magnesium metavanadate (space group C222, orthorhombic) by r2SCAN+U → E_f -2.49 eV/atom [experimental value: MgV2O6 (C2/m): formation enthalpy = -2200 kJ/mol (298 K, Kubaschewski's thermochemical tables)]
Cr₂VMoO₈ (space group P1, triclinic) by r2SCAN+U → E_f -2.21 eV/atom